Simulation summary

The (107) surface of La3Ni4P4O2 (I4/mmm) (no spin) was studied in r2SCAN, where its surface energy per unit area equals 1.1 J/m2.
Within r2SCAN, FeMnSn4 (I422, tetragonal) is found to have a max. atomic moment of 3.41 Bohr magnetons, a saturation magnetisation μ_0M_s of 0.00 T, an absolute value of the spin polarization at EF of 0.00 % and an energy by which FM order is favored over the best competing order of -54 meV per magnetic atom.
The (101) surface of NaPt2Ga4 (Pnma) (slab: large) was studied in r2SCAN, where its Ead of H using r²SCAN equals -0.009 eV.
Measurements on AgO3Sb (Fd-3m) find a volume of 13.44 Å³/atom (298 K, diffraction). Within r2SCAN, ilmenite AgO3Sb (R-3, rhombohedral) is found to have a cell volume per atom of 14 A^3/atom.
Within r²SCAN+U ΔSCF, scaled to measurement, Sr2Sc2(B2O5)(BO3)2 (P-1) is found to have an estimated E_abs (Ce³⁺, lowest 4f→5d) of 3.90 eV.
Within HSE06, RaAlF5 (P212121) is found to have a calculated band gap of 9.4 eV.
Within r²SCAN, against HSE06's band edges, interstitial Zn in ZrTiO4 (P21212) is found to have a depth ΔE of the deepest defect level from the closer of Ec and Ev of 0.58 eV.
Within r²SCAN+rVV10, Ag8MoSb7S8 (P1) is found to have a shear modulus of elasticity of 13 GPa and an elastic modulus of 35 GPa.
Within r2SCAN, Cr47Ge16 (P-4m2, tetragonal) (spin-restricted) is found to have a heat of formation of 0.1 eV/atom.
Ca3SiO5 (P63mc) was studied in DD-r²SCANH, where its calculated band gap equals 6.0 eV.
Sr8Bi5As (I-4) was studied in PBEsol, where its bulk elastic modulus equals 33 GPa.
Within r2SCAN, the (112) face of O2Ti5 (C2/c, monoclinic) is found to have an E_vac − EF of 3.9 eV.
Within r²SCAN+rVV10, La3OZn (Imma, orthorhombic) is found to have a bulk elastic modulus of 68 GPa.
The (10-10) face of Hf4InN3 (P6_3/mmc, hexagonal) was studied in r2SCAN, where its surface energy per unit area equals 1.9 J/m2.
A neutral vacant S site in In2MgS4 (Fd-3m, cubic) (S-rich chemical potentials) was studied in r²SCAN+rVV10, where its formation energy equals 3.3 eV.
Within r2SCAN, the (130) face of clinoenstatite-type GeMgO3 is found to have a surface energy per unit area of 1.1 J/m2.
Au5In2Pd5 (C2/m, monoclinic) was studied in r2SCAN, where its bulk elastic modulus equals 156 GPa.
Within RPBE, the (100) face of Ni2SiSr (Pmmn, orthorhombic) (remark: on (100), next to Ni, Si and Sr) is found to have a DFT-RPBE N2 dissociation barrier starting from the gas-phase molecule of 1.49 eV and a dissociative chemisorption energy of N2 with fragments on neighbouring sites at the RPBE level of -0.05 eV.
Within r2SCAN, the (110) surface of RbBSe3 (P21/c) is found to have an ionization potential of 4.1 eV.
Within r2SCAN, AgSc2Te (Cmcm, orthorhombic) is found to have a cell volume per atom of 23 A^3/atom.
Cd3P3Pr (P6_3/mmc, hexagonal) was studied in HSE06 with spin-orbit coupling where it matters, at 300 K (remark: without spin-orbit coupling), where its hole density-of-states effective mass (HSE06) equals 0.73 m₀.
Hf15MnO32 (P1, triclinic) was studied in r2SCAN, where its calculated density equals 10.12 g cm⁻³, its E_hull (compound itself excluded from the hull) equals 43 meV/atom and its E_coh equals 7.60 eV/atom.
The (110) face of Cd2CuGaTe4 (I-4, tetragonal) was studied in r²SCAN+rVV10, where its surface energy per unit area equals 0.7 J/m2.
Cu4HgZnSi2S8 (P-42m) was studied in r2SCAN, where its calculated density equals 4.66 g cm⁻³ and its E_coh equals 3.73 eV/atom.